DFT results

Q: What does rev-vdW-DF2 give for Ga2TeSe (P63mc)?
A: The softest optical mode frequency at q = 0 (negative if unstable) is 20.88 cm^-1.

Task: estimate the PBE+D3(BJ) result for InAlTe3 (Cm).
Answer: atomic volume 28.8 Å^3/atom

Q: What does MACE-MPA-0 (machine-learned potential) give for WTi₃Si₄ (No. 6)?
A: The bulk elastic modulus is 163 GPa.

Q: What does PET-OMat-S+D3(BJ) (machine-learned potential) give for In3GaN4 (P-43m) (+2.4% biaxial strain in the (110) plane)?
A: The atomic volume is 15.1 Å^3/atom.

Q: What does LDA+SOC give for SnMgS₂ (No. 107)?
A: The directional harmonic mean hole mass ⟨1/m_h*⟩⁻¹ is 0.321 m_e.

Q: What does RPBE give for ordered In₀.₅Ga₀.₅Se₀.₂₅Te₀.₇₅ (No. 42) ((100) biaxial strain, ε = +1.5%)?
A: The directional harmonic mean hole mass ⟨1/m_h*⟩⁻¹ is 0.454 m_e, the elastic strain energy is 2.670 meV per atom and the mean biaxial stress (tension positive) is 0.467 GPa.

Q: What does r2SCAN give for BaHI (P4/nmm)?
A: The directional harmonic mean hole mass ⟨1/m_h*⟩⁻¹ is 0.728 m_e.

Task: estimate the PBE result for TiV₂W₃N₆ (No. 44) (uniaxial [001] strain of -1.5%).
Answer: electronic DOS in a window of about ±0.4 eV centered on the Fermi energy 0.375 states/eV per atom, elastic strain energy 4.015 meV per atom and stress along the uniaxial loading direction (positive for tension) -8.795 GPa

Task: estimate the PBEsol result for rocksalt indium(III) phosphide.
Answer: atomic volume 20.2 Å^3/atom
As measured, InP (F-43m) has a volume of 25.27 Å³/atom (diffraction).

Q: What does MACE-MPA-0 (machine-learned potential) give for a free-standing 2D crystal of zirconium(IV) selenide (uniaxial ε = +1.2% along the shortest lattice translation)?
A: The softest optical mode frequency at q = 0 (negative if unstable) is 116.7 cm^-1.

Task: estimate the r2SCAN result for rocksalt rubidium chloride (No. 225) (pressurized to 3 GPa).
Answer: theoretical band-gap energy 6.00 eV
In the lab, RbCl (Fm-3m) at ambient pressure shows a band gap of 8.3 eV.

Task: estimate the RPBE result for GaAl₂P₃ (No. 156) ((0001) biaxial strain, ε = -2.4%).
Answer: theoretical band-gap energy 1.33 eV

Task: estimate the PBE result for a free-standing 2D crystal of Sr₂FeO₂I₂.
Answer: electronic DOS in a window of about ±0.2 eV centered on the Fermi energy 0.252 states/eV per atom, spin polarization near the Fermi level -73.61 % and maximum spin magnetic moment on a single atom 3.378 μB

Q: What does LDA give for TiMoN₂ (No. 164) ((0001) biaxial strain, ε = +1%)?
A: The theoretical band-gap energy is 0.00 eV.

Task: estimate the PBEsol result for KLaSn2O6 (P4/mmm) (at 10 GPa).
Answer: theoretical band-gap energy 2.16 eV

Q: What does Tersoff (force field) give for ordered Ge₀.₇₅Si₀.₂₅ (No. 166) (sheared by +4.5% between the [112̄0] and [11̄00] axes)?
A: The elastic strain energy is 8.304 meV per atom and the shear stress σ_s is 2.677 GPa.